AlZrMg₂B₈ (P2/m) by r²SCAN → net magnetic moment μ 0.00 μ_B/atom
SnIn₃N₄ (P4̄3m) by r²SCAN → root-mean-square band velocity at EF 6.14 10⁵ m/s, a-axis plasma frequency 3.43 eV, plasma energy along the b direction 3.43 eV, c-axis plasma frequency 3.43 eV
CdCu₂GeSe₂S₂ (C2) by r²SCAN → lattice thermal conductivity along the a axis at 300 K from the Boltzmann transport equation with r2SCAN 3.61 W/m·K, κ_lat,b (300 K, BTE, r2SCAN) 3.70 W/m·K, c-axis lattice thermal conductivity at 300 K from the Boltzmann transport equation with r2SCAN 3.87 W/m·K, mean free path above which phonons carry half of the heat at 300 K (Boltzmann transport, r²SCAN) 139.8 nm, Tr(κL)/3 of the isotopically pure material at 300 K (BTE, r2SCAN functional) 3.71 W/m·K, relative weight of four-phonon processes in the scattering of heat-conducting phonons at 300 K (r2SCAN Boltzmann transport) 15.1 %
AlFeN₂ (P4̄m2), (201) surface plane by r²SCAN (remark: may be polar) → surface energy γ 2.23 J/m²
RhPTe (P2₁3), temperature: 600, bands: hse06, doping: 21 by r²SCAN's bands fitted to HSE06's (with spin-orbit coupling) → Eg used (HSE06+SOC, < 0 for band overlap) 1.16 eV
Be₄Ac₃SmO₁₀ (P1) by r²SCAN (remark: without LO-TO splitting) → highest phonon wavenumber at q = 0 (without LO–TO splitting) 860 cm^-1
TlCuHfS3 (P21/m), temperature: 300 by r²SCAN → c-axis lattice thermal conductivity at 300 K from the Boltzmann transport equation with r2SCAN 1.01 W/m·K
Al₄Mn₅CdAs₄Se₆ (R3m) by Boltzmann equation in r²SCAN → coherence fraction κC/(κP + κC) at 300 K from r2SCAN BTE calculations 2.20 %, average frequency-normalised phonon broadening at 300 K at the r2SCAN level 1.2 %
AlSi₃C₃N (R3m) by r²SCAN+rVV10 → calculated Eg^dir 2.76 eV
Ir₂MgS₄ (Fd3̄m), temperature: 800 by Boltzmann equation in the hybrid HSE06 → average κL at 800 K (HSE06, BTE) 10.66 W/m·K, LTC in the most thermally resistive direction at 800 K from the phonon Boltzmann equation at the HSE06 level 10.66 W/m·K, max/min LTC anisotropy at 800 K (DFT-HSE06 + BTE) 1.00, mean relative phonon linewidth at 800 K (BTE, HSE06) 1.26 %, relative coherence contribution to the lattice thermal conductivity at 800 K (BTE, HSE06) 2.23 %
AlZr4N3 (P63/mmc), (10-13) surface by GGA-PBEsol → surface energy γ 2.19 J/m²
Pd₃CuO₄ (Pmna), temperature: 300 by Boltzmann equation in PET-OMat, on a structure that the potential relaxed and DFT didn't (remark: without scattering by spins) → κL along b at 300 K (BTE, MLIP) 27.94 W/m·K, phonon thermal conductivity along the c axis at 300 K from the BTE with an ML potential 36.64 W/m·K
BiInSe2 (P63/mmc) by HSE06 with spin-orbit coupling → Eg (HSE06+SOC) 0.18 eV, E_inv (HSE06, negative for inverted bands) -4.80 eV, HSE06 topological band gap 0.00 eV
V₃Ti₂C₅ (R3̄m) by phonons alone in r²SCAN, at 300 K → electron λ_mfp (300 K, r2SCAN) 2.1 nm
Pt₂FeSbO₈ (Cmmm) by r²SCAN+U → formation energy from the elements -1.19 eV per atom
AuRa (Pnma) by r²SCAN → elastic shear modulus 14 GPa, E 36 GPa
La2Be3SiB4O14 (P1) by r²SCAN → bulk modulus 150 GPa
Cu₅Cs₃O₄ (C2/m) by r²SCAN → volume 22.4 Å³ per atom [expt.: Cu5Cs3O4 (P21/c): volume = 23.04 Å³/atom (diffraction)]
GaSe (P3̄m1) by r²SCAN with independent particles and HSE06's gap → polarization anisotropy of the absorption onset 1.25 eV, independent-particle electronic dielectric constant 7.42, theoretical maximum solar cell efficiency for a film 500 nm thick 21.4 %, α(589 nm) 1.28 per μm [expt.: GaSe (phase not stated): electronic permittivity = 7.443 (high frequency)]
ZnGa2GeN4 (Pmn21) by Slack's formula on r²SCAN's elastic constants → κL (Slack, 300 K) 15.5 W/m·K
MgCd2ZnO4 (Imma) by derived from AMSET without the carriers' screening of phonons (r²SCAN's bands fitted to HSE06's, with spin-orbit coupling), and from the phonons' Boltzmann equation (r²SCAN) → n-type zT_max at 600 K with κ_lat extrapolated from 300 K 0.050
ordered NiGe₀.₅Si₀.₅ (P2₁/m) by r²SCAN → formation energy from the elements -0.36 eV per atom
Al2GeTe (I-42d), carriers: holes by a model fitted to full electron-phonon transport (PBEsol, on bands fitted to HSE06's, with spin-orbit coupling) → p-type PF_max (averaged over directions, model fitted to full electron-phonon matrix elements) 12 μW/(cm K²)
NbTi₂O₆ (I4₁/amd) by r²SCAN → elastic shear modulus 54 GPa, E 148 GPa